Formula  Space group  System  Functional  Result  experiment
In3GaSe4  R3m  +1.6% uniaxial strain along [11-20]  HSE06+D3(BJ)  calculated lowest direct band-gap energy E_dir 0.982 eV; strain energy 1.423 meV per atom; stress along the uniaxial loading direction (positive for tension) 1.046 GPa  -
rhodium monoboride (RhB)  P-6m2  -  DFT-r2SCAN  compression modulus 283 GPa  -
In2AlGaP3As  Cm  -0.5% biaxial strain in the (010) plane  DFT-r2SCAN  longest Al–X distance (X = first-shell neighbor) 2.447 Å; strain along the (010) plane normal 0.322 %  -
LaYInAl  F-43m  -  MS2  calculated E_g 0.00 eV  -
BaIrNiAg  R3m  -  HSE12+SOC  cell volume per atom 22.5 Å3/atom  -
BaCoNiP2  I-4m2  -  DFT-HSE06  total magnetic moment per atom 0.40 μB per atom  -
Ga2SeTe2  Cc  -  DFT-PBEsol  direction-averaged hole mass m_h (harmonic mean) 0.327 m₀; polycrystalline shear modulus in the Voigt-Reuss-Hill approximation 17.97 GPa; Young's modulus E in the Hill approximation 44.04 GPa; Poisson's ratio from the Hill-averaged bulk and shear moduli 0.225; polycrystalline longitudinal elastic wave velocity v_l 3.055 km/s  -
Hf2AlN  R-3m  -  DFT-HSE06  lowest ω_opt(Γ) (< 0 if imaginary) 102.4 cm^-1  -
Mo6GaGe  Pm-3  -  PET-OMAD-S (machine-learned potential)  polycrystalline shear modulus in the Voigt-Reuss-Hill approximation 122.9 GPa; Young's modulus E in the Hill approximation 313.4 GPa; maximum zone-centre phonon frequency ω_max of the modelled cell 267.4 cm^-1; mixing energy relative to Mo3Ge and Mo3Ga in the Pm-3n structure -6.198 meV per atom; Poisson's ratio from the Hill-averaged bulk and shear moduli 0.275; polycrystalline longitudinal elastic wave velocity v_l 6.266 km/s  -
scandium mononitride (ScN)  R3m  -  DFT-PBEsol  static relative permittivity 13.3  ScN (Fm-3m): static permittivity = 29.5 (film, spectroscopic ellipsometry)
MgY2SnN4  I-42m  -  DFT-HSE06  elastic stiffness constant C13 107.0 GPa; elastic stiffness constant C33 136.4 GPa; elastic stiffness constant C44 54.83 GPa; Poisson's ratio from the Hill-averaged bulk and shear moduli 0.355; polycrystalline longitudinal elastic wave velocity v_l 5.916 km/s; transverse wave speed c_T in a polycrystalline solid 2.808 km/s  -
TaRuCu  I4mm  -  PET-MAD-S 1.6 (machine-learned potential)  cell volume per atom 14.5 Å3/atom  -